Simulation summary

Experiment gives GaAs (F-43m) a volume of 22.59 Å³/atom (diffraction). Calculations on WZ GaAs with r²SCAN yield a volume of 22.8 Å3/atom. Calculations on cubic TiC with PBEsol (remark: without LO-TO splitting) yield a highest Γ-point phonon frequency of 542 1/cm.